formula & symmetry & case & theory & remark & result & expt. \\
\hline
SbTeSe & #12 & - & MVS & - & mean electron mass 0.25 m_e & - \\
Pt2Al3 & P-3m1 & - & DFT (PBEsol) & - & volume 15.9 Å³/atom & - \\
Pt-Au-Ag compound PtAuAg$_{2}$ & #160 & - & DFT (r2SCAN) & - & lattice constant a 2.836 Å; lattice constant c 28.72 Å; density 15.13 g/cm³; mean distance to the nearest neighbour 2.836 Å; mean distance from Pt to its 12 nearest neighbours 2.860 Å & - \\
ScGaGeTe & P21/m & 2 + 2 superlattice & DFT (r2SCAN) & - & energy of formation -0.55 eV/atom & - \\
Ru-Co-Cu-Al compound RuCoCuAl & #99 & - & hybrid DFT (HSE06) & - & net moment 0.57 μB/atom & - \\
Mn2AlIn & P4/mmm & - & hybrid DFT (HSE06) & - & calculated band gap 0.00 eV & - \\
Mn4Co2SnSi & P-4m2 & 1 + 1 superlattice & DFT (PBEsol) & doubtful & density 8.530 g/cm³; mean distance to the nearest neighbour 2.442 Å; lattice constant a 4.008 Å; lattice constant c 5.869 Å; mean distance from Sn to its 8 nearest neighbours 2.566 Å; mean distance from Si to its 8 nearest neighbours 2.407 Å & - \\
HfZrNi$_{2}$Au$_{2}$Si$_{4}$ & #115 & m/n superlattice, m = 1, n = 1 & hybrid DFT (HSE06) & - & energy of formation -0.52 eV/atom & - \\
nickel nitride Ni$_{2}$N & #58 & - & MGGAC & - & density of states within about 0.4 eV of the Fermi level 0.868 states/eV per atom & - \\
Mn-Al-Ga compound Mn$_{2}$AlGa & #123 & - & DFT (r2SCAN) & - & energy of formation -0.28 eV/atom & - \\
Nb-Co-Al-Ga compound Nb$_{2}$Co$_{4}$AlGa & #129 & m/n superlattice, m = 2, n = 2 & MACE-MPA-0 (machine-learned potential) & - & volume 13.0 Å³/atom & - \\
cesium rubidium cadmium antimonide CsRbCd$_{2}$Sb$_{2}$ & #99 & - & optB88-vdW & - & density of states within about 0.4 eV of the Fermi level 0.143 states/eV per atom; shear modulus (Hill average) 9.49 GPa; Young's modulus (Hill average) 24.68 GPa; elastic constant C11 38.14 GPa; elastic constant C12 12.05 GPa; elastic constant C13 13.86 GPa & - \\
Hf-Ti-Fe-Al compound HfTiFe$_{4}$Al$_{2}$ & #123 & m/n superlattice, m = 1, n = 1 & AM05 & - & density of states within about 0.4 eV of the Fermi level 0.964 states/eV per atom; spin polarisation near the Fermi level -50.57 %; largest spin moment on one atom 0.556 μB & - \\
BSe & - & two-dimensional crystal, two monolayers stacked with a 180° twist, selenium over hollow sites & mBEEF & - & electron affinity 2.99 eV & - \\
Zr-Sc-Co-Ga compound Zr$_{2}$Sc$_{2}$Co$_{3}$Ga & #99 & m/n superlattice, m = 2, n = 2 & MACE-MPA-0 (machine-learned potential) & - & shear modulus (Hill average) 42.25 GPa; Young's modulus (Hill average) 112.4 GPa; highest zone-centre vibration of the computed cell 246.3 cm⁻¹; Poisson's ratio (Hill average) 0.330; longitudinal speed of sound in a polycrystal 5.077 km/s; transverse speed of sound in a polycrystal 2.558 km/s & - \\
Nb-Cd-Ir compound Nb$_{2}$Cd$_{3}$Ir$_{3}$ & #166 & m/n superlattice, m = 2, n = 2 & PET-OMat-S (machine-learned potential) & - & volume 17.4 Å³/atom & - \\
SiGeS$_{4}$ & #164 & m/n superlattice, m = 1, n = 1 & r2SCAN+D3(BJ) & - & hole mass (harmonic mean over directions) 0.510 m_e & - \\
Cs$_{4}$Cd$_{4}$P$_{2}$BiSb & #99 & m/n superlattice, m = 1, n = 1 & OFR2 & - & calculated band gap 0.00 eV & - \\
IrSnPb & P4/mmm & 2 + 2 superlattice & PET-OMAD-S (machine-learned potential) & - & bulk modulus 102 GPa & - \\
Cr-Ga compound Cr$_{4}$Ga & #87 & - & hybrid DFT (HSE06) & - & density of states within about 0.4 eV of the Fermi level 0.416 states/eV per atom & - \\
BeMg$_{2}$SSe$_{2}$ & #44 & - & DFT (LDA) & doubtful: it includes the strain energy of another functional's geometry & energy of formation -1.12 eV/atom & - \\
Ir-Cd-Sn compound IrCd$_{2}$Sn$_{2}$ & #41 & m/n superlattice, m = 1, n = 1 & hybrid DFT (HSE06) & - & calculated band gap 0.00 eV & - \\
Ir3Si2 & P-3m1 & - & DFT (PBEsol) & - & volume 14.1 Å³/atom & - \\
yttrium copper silver oxide Y$_{2}$CuAgO$_{4}$ & #164 & m/n superlattice, m = 2, n = 2 & DFT (r2SCAN) & - & energy of formation -2.59 eV/atom & - \\
Ca2ZnCdP2 & Cm & 1 + 1 superlattice & PET-OMat-S (machine-learned potential) & - & bulk modulus 52 GPa & - \\
tin lead oxide SnPbO$_{2}$ & #6 & m/n superlattice, m = 1, n = 1 & hybrid DFT (HSE06) & - & hole mass (harmonic mean over directions) 0.997 m_e & - \\
Nb-Ru-Pt compound Nb$_{2}$RuPt$_{3}$ & #166 & - & DFT (r2SCAN) & - & density of states within about 0.4 eV of the Fermi level 1.137 states/eV per atom & - \\
La-Ag-Al compound LaAg$_{2}$Al$_{2}$ & #139 & - & SCAN & doubtful: it includes the strain energy of another functional's geometry & energy of formation -0.46 eV/atom & - \\
RuAl2 & Pnma & - & HSE12 & - & calculated band gap 0.00 eV & RuAl2 (Fddd): band gap = 0.3 eV (polycrystal, 95% dense, Arrhenius fit of resistivity above 500 K) \\
manganese iron boride MnFeB & #125 & m/n superlattice, m = 2, n = 2 & DFT (PBEsol) & - & net moment 0.52 μB/atom & - \\
TlAgSe & P4/nmm & - & DFT (r2SCAN) & - & calculated band gap 0.60 eV & - \\
Ag-Pt-Au compound Ag$_{4}$PtAu & #164 & m/n superlattice, m = 3, n = 3 & DFT (LDA) & - & density of states within about 0.4 eV of the Fermi level 0.324 states/eV per atom & - \\